Computed values

S1 Se8 Te1 Zn10 (space group Cm, no. 8) / HSE06 / theoretical energy band gap 2.1 eV
N4 Pb1 Si2 (space group Cc, no. 9) / revPBE+D3(BJ) / mh* (harmonic average over directions) 1.264 m0
Sn2Pt2S7Se (space group Cm), -1.5% uniaxial strain along [100] / r²SCAN+D3(BJ) / volume per atom 22 Å^3/atom
K4BeP2 (space group R-3m) / PET-OMat-S (machine-learned potential) / volume per atom 33 Å^3/atom; vs measured: volume = 32.36 Å³/atom (diffraction)
Be-Fe-Ni compound BeFeNi₂ (space group P4/mmm, no. 123), biaxially strained by +0.75% in the (001) plane / optB88-vdW / net magnetization 0.8 Bohr magnetons per atom
lead tin oxide (PbSnO₃) (space group Cmcm, no. 63), in the PbGeO₃ lattice / MACE-MPA-0+D3(BJ) (machine-learned potential) / lowest zone-centre optic mode frequency (negative when imaginary) 57.47 cm^-1
SnAs2S4 (space group Pnma) / PET-MAD-S 1.6 (machine-learned potential) / volume per atom 24 Å^3/atom
BiIn3O6 (space group R3) / SevenNet-0+D3(BJ) (machine-learned potential) / lowest zone-centre optic mode frequency (negative when imaginary) 103.6 cm^-1